Compound	Space group	Case	Theory	Remark	Highest optical phonon frequency at Γ [1/cm]	expt.
ZrHf$_2$N	#65	uniaxial [010] strain of +1.2%	MACE-MPA-0 (machine-learned potential)	without LO-TO splitting	397	-
Rb4TeSeS4	Cm	on the lattice of Cs4TeSeS4	DFT (r2SCAN)	without LO-TO splitting	368	-
Zr4InSiC2	P-6m2	-	SevenNet-0 (machine-learned potential)	without LO-TO splitting	476	-
MnPd2Pb	Fm-3m	+1.2% biaxial strain in the (001) plane	DFT (PBEsol)	without LO-TO splitting	163	-
Zr$_3$Mg$_2$O$_8$	#12	-	DFT (PBEsol)	without LO-TO splitting	656	-
ZnN$_6$	#5	biaxial ε$_∥$ = -0.8%, (001) plane	DFT (r2SCAN)	without LO-TO splitting	2235	-
CaBaTe$_2$	#160	same cell size and shape as BaSrTe$_2$	DFT (r2SCAN)	without LO-TO splitting	177	-
W$_3$Hf$_3$Ge$_2$Si	#189	same cell size and shape as Ti$_3$W$_3$Ge$_2$Si	DFT (PBEsol)	without LO-TO splitting	489	-
GaAgNiLa	#160	-	SevenNet-0 (machine-learned potential)	without LO-TO splitting	185	-
rutile-type zirconium dioxide	-	at 6 gigapascals	rigid-ion Morse (force field)	without LO-TO splitting	968	ZrO2 (monoclinic, P21/c) at ambient pressure: highest zone-centre phonon = 753 cm⁻¹ (powder, Raman spectroscopy)
Mo3Ir	Pm-3n	at 7.5 GPa	DFT (PBEsol)	without LO-TO splitting	304	-
TlSbF4	C2	-2% biaxial strain in the (001) plane	MACE-MPA-0 (machine-learned potential)	without LO-TO splitting	480	-